monoclinic rubidium dihydrogen phosphate (P21/c, monoclinic) by r2SCAN => volume 13.3 Å3/atom [measured: volume 13.69 Å³/atom (diffraction)]
B2 ruthenium aluminide by r2SCAN => volume 13.3 Å3/atom [measured: volume 13.39 Å³/atom (diffraction)]
In2BiSe4 (P4/nnc, tetragonal) by PBEsol => volume 29.6 Å3/atom
W3Nb (Pm-3m) by LDA => volume 16.2 Å3/atom
Hf2CN (C2/m, monoclinic), C2/m ordering by PET-OMat-S (machine-learned potential) => volume 12.1 Å3/atom
CuPt-ordered InGaP2 (R3m) by GFN1-xTB (tight binding) => volume 24.1 Å3/atom
niobium by WC => volume 17.6 Å3/atom [measured: volume 18.07 Å³/atom (diffraction)]
LiBGeO4 (I-4), -1.2% biaxial strain in the (001) plane by r2SCAN+D3(BJ) => volume 9.7 Å3/atom [measured: unstrained LiBGeO4 (I-4): volume 9.99 Å³/atom (diffraction)]
ordered MgS0.5Te0.5 (P3m1, trigonal), +2% equibiaxial strain in (11-20) by PBE => volume 29.6 Å3/atom
Co3O4 (Fd-3m) by PBEsol => volume 9.1 Å3/atom [measured: volume 9.43 Å³/atom (301 K, diffraction)]
cubic perovskite magnesium titanate by PBE+U => volume 11.3 Å3/atom [measured: MgTiO3 (R-3): volume 10.26 Å³/atom (diffraction)]
delafossite copper aluminum oxide (R-3m, rhombohedral) by PBE => volume 10.3 Å3/atom [measured: volume 10.04 Å³/atom (diffraction)]